HSE06+D3 gives Ti4CdCu3O12 (space group Im-3, No. 204) a calculated least direct gap of 3.41 eV.
Measurements on LiN3 (C2/m) find a bulk modulus of 19.1 GPa (equation of state). PBEsol, Reuss's bound at 300 K, on the crystal relaxed again in that predicts that lithium azide (space group C2/m, No. 12) has a bulk modulus of 24 GPa.
When LiIO3 (P63) is measured, the formation enthalpy is -120.31 kcal/mol (298 K). PBE+D3 predicts that LiIO3 (space group P63) has an energy of formation of -1.00 eV per atom.
In the lab, BeBr2 (Ibam) shows a = 5.569, b = 10.405, c = 5.543 Å (diffraction, on the paper's own axes). vdW-DF-cx gives α-beryllium dibromide a lattice constant a of 5.562 Å, a lattice constant b of 10.510 Å and a lattice constant c of 5.540 Å.
HSE06 predicts that rhombohedral bismuth iron oxide (space group R3c, No. 161) has a calculated band gap of 3.55 eV.
PBE+D3 predicts that IrAs3 (space group Im-3) has an energy of formation of -0.41 eV per atom.
r2SCAN+D3 predicts that sigma-Ta2Al (space group P42/mnm) has a volume of 16.7 Å³ per atom.
vdW-DF2 predicts that eta-carbide-type Ni2Ti4O (remark: in its own antiferromagnetic order) has a net moment of 0.00 μB per atom.